SCAN predicts that Al2Mg2MnS6 in C2/m, no. 12 has a total magnetic moment per atom of 0.5 μ_B/atom. HSEsol gives F6In2MnZn in Fm-3m, no. 225 (ε_[110] = -2%, uniaxial) a total magnetic moment per atom of 0.5 μ_B/atom. HSE gives Al2MnNi in P4/mmm, no. 123 a total magnetic moment per atom of 1.0 μ_B/atom. In experiments on Ni0.5Mn0.5Al (alloy, Pm-3m), the saturation moment per atom is 0.385 μB (4 K, vibrating sample magnetometry). GGA-PBEsol predicts that CoPt5 in P4/mmm, no. 123 has a total magnetic moment per atom of 0.5 μ_B/atom. GGA-PBEsol gives D022 Pt3V in I4/mmm, no. 139 (opposite spins on successive (110) layers) a total magnetic moment per atom of 0.0 μ_B/atom. In the lab, Pt3V (I4/mmm) shows a saturation moment per atom of 0.025 μB (4.2 K, high-field magnetization to 150 kOe). r²SCAN predicts that SrMnRhAs2 in F222 has a total magnetic moment per atom of 0.0 μ_B/atom. optB86b-vdW gives CoMn2O6Ta in P1, no. 1 a total magnetic moment per atom of 0.2 μ_B/atom. MVS gives CrN in I4/mmm (-2% biaxial strain in the (110) plane) a total magnetic moment per atom of 0.0 μ_B/atom. HISS predicts that AgINi2O6 in R3, no. 146 (-1% isotropic strain within the (0001) plane) (remark: not the ground state) has a total magnetic moment per atom of 0.4 μ_B/atom. r²SCAN gives Cr2N5VZr2 in R3m, no. 160 a total magnetic moment per atom of 0.6 μ_B/atom. DFT-LDA predicts that CoNi2Zn in P4/mmm has a total magnetic moment per atom of 0.6 μ_B/atom. GGA-PBEsol predicts that Cu2O8Ti3 in C2/m, no. 12 has a total magnetic moment per atom of 0.1 μ_B/atom. mBEEF gives Co8Ti in I4/mmm, no. 139 (remark: doubtful) a total magnetic moment per atom of 1.3 μ_B/atom. revTPSS predicts that B4Mn in Immm, no. 71 has a total magnetic moment per atom of 0.1 μ_B/atom. HSE predicts that Co4Mo3Sn2 in P-3m1, no. 164 (under +1.12% shear between [1-100] and [0001]) has a total magnetic moment per atom of 0.9 μ_B/atom. HSE gives CuF4Ge in C2/c, no. 15 (under an applied pressure of 9 GPa) a total magnetic moment per atom of 0.2 μ_B/atom. r²SCAN predicts that C2Cr2Hf3N3 in I4mm, no. 107 has a total magnetic moment per atom of 0.6 μ_B/atom. r²SCAN predicts that Al2CoFe4 in R-3m, no. 166 has a total magnetic moment per atom of 1.5 μ_B/atom. r²SCAN predicts that Cr2HfN5Ti2 in R3m, no. 160 has a total magnetic moment per atom of 0.5 μ_B/atom. r²SCAN predicts that FeGe2Mn in P4/mmm, no. 123 (-2.25% isotropic strain within the (100) plane) (remark: doubtful: this method may have relaxed the cell to another structure than the given one) has a total magnetic moment per atom of 1.5 μ_B/atom. r²SCAN predicts that CrGa6Zn6 in C2/m, no. 12 has a total magnetic moment per atom of 0.3 μ_B/atom. r2SCAN+D3(BJ) gives NbV3Se6Te2 in P3m1 (on the lattice of NbZr3Se6Te2) a total magnetic moment per atom of 0.4 μ_B/atom. DFT-LDA gives Fe4Ga2Ni in R-3m, no. 166 (+1.5% isotropic strain within the (0001) plane) a total magnetic moment per atom of 1.2 μ_B/atom. GGA-PBEsol gives Fe3Au8 in C2/m (spins ferromagnetic) a total magnetic moment per atom of 0.9 μ_B/atom. r²SCAN predicts that FeNi in R-3m, no. 166 has a total magnetic moment per atom of 1.7 μ_B/atom. Experimentally, FeNi (alloy, Fm-3m) has a saturation moment per atom of 1.64 μB (magnetic induction). r²SCAN predicts that Mn6C2O in P42/mnm has a total magnetic moment per atom of 2.0 μ_B/atom. GGA-PBEsol predicts that Al2Ir3Mn in P-3m1, no. 164 (two-up, two-down spin sequence) has a total magnetic moment per atom of 0.0 μ_B/atom. OFR2 predicts that Cu2FeNi4 in C2/m, no. 12 has a total magnetic moment per atom of 0.7 μ_B/atom. HSE predicts that hematite (Fe2O3) (under +2.25% shear between [11-20] and [0001]) has a total magnetic moment per atom of 2.0 μ_B/atom. In the lab, unstrained Fe2O3 (α (hematite), R-3c) shows a saturation moment per atom of 0.002 μB (in a saturating field, along perpendicular to [111], weak ferromagnetic moment of canted antiferromagnet). HISS gives CrF6K in R-3, no. 148 (spin spiral, turn angle 120°) a total magnetic moment per atom of 0.0 μ_B/atom. r²SCAN gives AuMn2RuSb2 in P-4m2, no. 115 (ε_[110] = +3%, uniaxial) a total magnetic moment per atom of 1.3 μ_B/atom. r²SCAN gives CoPt in Pnma, no. 62 a total magnetic moment per atom of 1.2 μ_B/atom. In experiments on CoPt (P4/mmm), the saturation moment per atom is 1.2 μB (magnetization).